First-principles data

Within PBEsol, SnPbSi2O8 in Imm2 is found to have a ρ of 6.735 g/cm³, a mean NN distance of 1.817 Å, a length of lattice vector a of 6.421 Å, a b-axis lattice constant of 6.517 Å, a cell parameter along the c axis of 6.010 Å and a mean distance between the lead site and the 6 closest atoms of 2.114 Å.
ordered Cs0.75Rb0.25Cl in P4/mmm was studied in PBE, where its ρ equals 3.615 g/cm³ and its mean NN distance equals 3.578 Å.
Experimentally, Cu (Fm-3m) has a density of 8900 kg/m³ (300 K). Within LDA, hcp copper is found to have a ρ of 9.596 g/cm³, a mean NN distance of 2.496 Å, a length of lattice vector a of 2.496 Å, a cell parameter along the c axis of 4.075 Å and a min. NN distance for Cu of 2.496 Å.
PdCdInZn in P4mm was studied in PBEsol, where its ρ equals 9.455 g/cm³, its mean NN distance equals 2.815 Å, its length of lattice vector a equals 3.492 Å, its cell parameter along the c axis equals 5.745 Å and its mean distance between the palladium site and the 10 closest atoms equals 2.851 Å.
Measurements on Nb2O5 (phase not stated) find a density of 4.6 g/cm³ (given as specific gravity). niobium(V) oxide in Pbam was studied in r2SCAN, where its ρ equals 3.679 g/cm³, its mean NN distance equals 1.848 Å, its length of lattice vector a equals 5.508 Å, its b-axis lattice constant equals 12.29 Å, its cell parameter along the c axis equals 3.543 Å and its min. NN distance for Nb equals 1.794 Å.
Within PBEsol, CaRu2ZrO6 in R32 is found to have a ρ of 6.577 g/cm³, a mean NN distance of 2.033 Å, a length of lattice vector a of 5.611 Å, a cell parameter along the c axis of 11.93 Å and a mean distance between the ruthenium site and the 6 closest atoms of 2.018 Å.
Within PBE, CsLuSeTe in Pmm2 is found to have a ρ of 4.541 g/cm³, a mean NN distance of 2.962 Å, a length of lattice vector a of 4.512 Å, a b-axis lattice constant of 4.799 Å, a cell parameter along the c axis of 8.686 Å and a mean distance between the lutetium site and the 4 closest atoms of 2.806 Å.
Al3Au in Pm-3m was studied in PBEsol, where its ρ equals 7.139 g/cm³, its mean NN distance equals 2.838 Å, its length of lattice vector a equals 4.013 Å and its mean distance between the aluminum site and the 12 closest atoms equals 2.838 Å.
AuGaAl in F-43m (+3% biaxial strain in the (001) plane) was studied in PBEsol, where its ρ equals 8.765 g/cm³, its mean NN distance equals 2.627 Å, its smallest first-neighbour distance of gallium equals 2.627 Å, its distance from Ga to its farthest first-shell neighbor equals 2.627 Å and its lattice strain perpendicular to the (001) planes equals -3.936 %.
Within r2SCAN, SiGeP2O in P21 is found to have a ρ of 3.095 g/cm³, a mean NN distance of 1.917 Å, a length of lattice vector a of 5.972 Å, a b-axis lattice constant of 5.941 Å, a cell parameter along the c axis of 6.046 Å and a conventional unit-cell parameter β of 116.7 deg.
Cu4Mn4PAs3 in Amm2 (ε_biax = +1% in the (001) plane) was studied in PBEsol (remark: not the ground state), where its ρ equals 7.659 g/cm³ and its mean NN distance equals 2.373 Å.
PdAu3Ag in P3m1 was studied in r2SCAN, where its ρ equals 13.92 g/cm³, its mean NN distance equals 2.698 Å, its length of lattice vector a equals 4.474 Å, its cell parameter along the c axis equals 5.542 Å and its mean distance between the silver site and the 8 closest atoms equals 2.893 Å.
Within PBEsol, Gd2Au2GaSb in P-6m2 is found to have a ρ of 11.13 g/cm³, a mean NN distance of 2.792 Å, a length of lattice vector a of 4.532 Å, a cell parameter along the c axis of 7.551 Å and a mean distance between the antimony site and the 3 closest atoms of 2.616 Å.
Experimentally, Li7SbO6 (R3) has a = 5.393, c = 15.084 Å (diffraction). Li7SbO6 in R3 was studied in PBEsol, where its ρ equals 3.412 g/cm³, its mean NN distance equals 1.921 Å, its length of lattice vector a equals 5.561 Å, its cell parameter along the c axis equals 14.52 Å and its mean distance between the antimony site and the 6 closest atoms equals 2.018 Å.
Within PBE, CoCu2In in P4/mmm is found to have a ρ of 9.109 g/cm³, a mean NN distance of 2.634 Å, a length of lattice vector a of 3.725 Å, a cell parameter along the c axis of 3.954 Å and a mean distance between the indium site and the 14 closest atoms of 2.836 Å.
Within PBE, Tl3NbSe4 in I-43m (ε_biax = +2% in the (110) plane) is found to have a ρ of 6.423 g/cm³, a mean NN distance of 2.747 Å, a smallest first-neighbour distance of niobium of 2.417 Å, a distance from Nb to its farthest first-shell neighbor of 2.424 Å and a lattice strain perpendicular to the (110) planes of -2.372 %.
Ge2CO6 in C222 was studied in PBE, where its ρ equals 3.520 g/cm³, its mean NN distance equals 1.546 Å, its length of lattice vector a equals 5.067 Å, its b-axis lattice constant equals 8.553 Å, its cell parameter along the c axis equals 5.514 Å and its mean distance between the germanium site and the 4 closest atoms equals 1.743 Å.
Within PBEsol, ordered Ga0.75Al0.25As in P1 (Cm-type order, 42% pairs of dissimilar atoms) is found to have a ρ of 4.835 g/cm³ and a mean NN distance of 2.459 Å.
Within PBE, Ni4MnFe3 in I4/mmm is found to have a ρ of 8.238 g/cm³, a mean NN distance of 2.528 Å, a length of lattice vector a of 5.101 Å, a cell parameter along the c axis of 7.084 Å and a mean distance between the iron site and the 12 closest atoms of 2.535 Å.
As measured, BaSe2 (ThC2 type, C2/c) has a density of 4.94 g/cm³ (X-ray diffraction). BaSe2 in I4/mmm was studied in PBEsol, where its ρ equals 5.136 g/cm³, its mean NN distance equals 2.708 Å, its length of lattice vector a equals 4.368 Å, its cell parameter along the c axis equals 10.01 Å and its Se-site bond distance averaged over the first neighbor shell equals 2.405 Å.
Within PBE, TiIr2NbO8 in Cmmm is found to have a ρ of 8.057 g/cm³, a mean NN distance of 2.004 Å, a length of lattice vector a of 6.556 Å, a b-axis lattice constant of 6.567 Å, a cell parameter along the c axis of 6.253 Å and a mean distance between the iridium site and the 6 closest atoms of 2.020 Å.
Experiment gives BaZrO3 (Pm-3m) a density of 6.23 g/cm³ (cubic perovskite, theoretical density) and a = 4.19 Å. cubic perovskite BZO was studied in PBE, where its ρ equals 6.092 g/cm³, its mean NN distance equals 2.287 Å, its length of lattice vector a equals 4.224 Å and its mean distance between the zirconium site and the 6 closest atoms equals 2.112 Å.
CuAu-ordered Ga2PAs in P-4m2 was studied in LDA, where its ρ equals 4.910 g/cm³ and its mean NN distance equals 2.366 Å.
Ta2Si3C5 in P3m1 was studied in PBE, where its ρ equals 6.961 g/cm³, its mean NN distance equals 1.962 Å, its length of lattice vector a equals 3.209 Å, its cell parameter along the c axis equals 13.54 Å and its mean distance between the tantalum site and the 4 closest atoms equals 2.074 Å.